Compound & Symmetry & Case & Theory & Remark & Calculated E$_{gap}$ [eV] & lab value \\
\hline
YZrBi & I4/mmm & - & HSE06 hybrid DFT & - & 0.00 & - \\
γ-TiCu & P4/nmm & +1.5% shear, axes [100] and [001] & HSE06 hybrid DFT & - & 0.00 & - \\
Be$_2$Cd$_3$STe$_4$ & Imm2 & at a pressure of 8 GPa & r2SCAN meta-GGA & - & 1.66 & - \\
Sc$_3$Al$_3$P$_2$O$_6$ & C2/m & - & DSH & - & 2.59 & - \\
tetragonal AgGaS$_2$ & - & - & B3LYP & - & 2.53 & band gap = 2.7 eV (77 K, photoluminescence excitation) \\
MgZn$_3$Ge$_4$As$_8$ & P1 & - & optB88-vdW & - & 0.19 & - \\
Cu$_3$Sn & I4/mmm & - & HSE12 & - & 0.00 & Cu3Sn (phase not stated): band gap = 0 eV (a metal, no gap) \\
SOCl$_2$ & P2$_1$/m & - & r²SCAN+D3(BJ)-ATM & - & 3.66 & - \\
TiIrCu$_2$ & P4/nmm & - & LDA (VWN) & - & 0.00 & - \\
WO$_2$ & Fm$\bar{3}$m & at a pressure of 5 GPa & mBEEF & - & 0.00 & - \\
wurtzite-stannite MgCu$_2$SiSe$_4$ & - & +6.75% shear, axes [010] and [100] & HSE06 hybrid DFT & - & 2.04 & - \\
Fr4Ag3AuS4 & C2/m & - & HSE06 hybrid DFT & - & 2.62 & - \\
Sc$_2$AlN$_3$ & P$\bar{3}$m1 & +0.8% equibiaxial strain in (0001) & HSE06 hybrid DFT & - & 1.42 & - \\
CdSiP$_2$ & Pna2$_1$ & in the ZnSiP$_2$ lattice & HSE06 hybrid DFT & - & 2.47 & unstrained CdSiP2 (I-42d): band gap = 2.25 eV \\
ScBi$_2$SbS$_6$ & P1 & - & evGW@r²SCAN & - & 2.91 & - \\
MgCdSn$_2$P$_4$ & I$\bar{4}$ & - & r2SCAN meta-GGA & - & 1.32 & - \\
TiPtSi & F$\bar{4}$3m & at a pressure of 8 GPa & HSE06 hybrid DFT & - & 1.67 & - \\
Cs$_3$TlF$_4$ & R3m & - & RS-DDH & - & 6.92 & - \\
CuK$_{4}$CsO$_{2}$S & P4/mmm, tetragonal & on the lattice of RbK4CuO2S & HSE06 hybrid DFT & - & 2.76 & - \\
SrZn2O3 & Immm & - & DFT (PBEsol) & - & 1.30 & - \\
eta-AuSn4 & Ccce & +0.8% biaxial strain in the (001) plane & HSE03+SOC & - & 0.00 & - \\
Ta$_2$V$_3$ & Fmmm & at a pressure of 4 GPa & r2SCAN meta-GGA & - & 0.00 & - \\
Mg$_2$STe & R3m & - & DD-r²SCANH & - & 3.05 & - \\
O & Cmcm & at 3 GPa & DD-r²SCANH & - & 1.94 & - \\
LaInSeS & Pm & - & AM05 & - & 0.20 & - \\
Hf$_4$CO$_3$ & P4/mmm & - & HSE06 hybrid DFT & - & 0.00 & - \\
Cd2Hg2ZnSe5 & R3m & - & r²SCAN+SOC & doubtful: the gap is so narrow that the bands may be crossed or inverted & 0.04 & - \\
Pd$_4$S & P$\bar{4}$2$_1$c & +3.6% uniaxial strain parallel to [100] & HSE03 & - & 0.00 & - \\
Ti$_6$MoAlC$_4$ & P$\bar{6}$m2 & - & HISS & - & 0.00 & - \\
Fr5HF4 & I4/m & - & r2SCAN meta-GGA & - & 3.22 & - \\
Bi$_3$Sb$_2$Se & P$\bar{3}$m1 & - & r2SCAN meta-GGA & - & 0.00 & - \\
chalcopyrite-type ZnSnSb$_2$ & - & - & HSE06 hybrid DFT & - & 0.48 & band gap = 0.4 eV (chalcopyrite, 298 K) \\